Computed values

[PET-OMat-S (machine-learned potential)] orthorhombic SnPb4S3Se2 [Imm2, #44]: cell volume per atom = 27.9 Å3/atom
[GGA-PBEsol] tetragonal caesium aluminate [I4_1/amd, #141]: cell volume per atom = 16.7 Å3/atom; vs expt.: CsAlO2 (Fd-3m): volume 16.60 Å³/atom (diffraction)
[GGA-PBEsol] Cu5Al [F-43m]: cell volume per atom = 12.4 Å3/atom
[DFT-LDA] tetragonal AgY2 intermetallic [P4/mmm, #123]: cell volume per atom = 24.7 Å3/atom